Calculated properties

| compound | symmetry | case | measured | functional | remark | result |
|---|---|---|---|---|---|---|
| Cd4Zn2Se5Te | P3m1 | Sb substituting for Se (site 2 of 5), 1 in 15 | - | r2SCAN+rVV10 | doubtful | calculated largest gap near E$_{F}$ 0.364 eV |
| triclinic CaAsSe$_{3}$ | P1, #1 | iodine-for-selenium substitution (site 4 of 6), 1 of 18 replaced | - | HSE06 | doubtful: the cell, or its vacuum, may be too small for this result | calculated largest gap near E$_{F}$ 0.415 eV |
| wolframite-type MgMoO4 | P2/c | Sn substituting for Mg, 1 in 4 | undoped MgMoO4 (C2/m): band gap = 4.97 eV (single crystal, optical absorption edge) | HSE06 | - | calculated largest gap near E$_{F}$ 3.322 eV; calculated gap between the highest occupied and lowest unoccupied levels 0.000 eV |
| tetragonal francium indium oxide FrInO$_{2}$ | I-42d, #122 | neutral indium vacancy, supercell of 32 atoms | - | HSE06 | doubtful | calculated largest gap near E$_{F}$ 1.489 eV |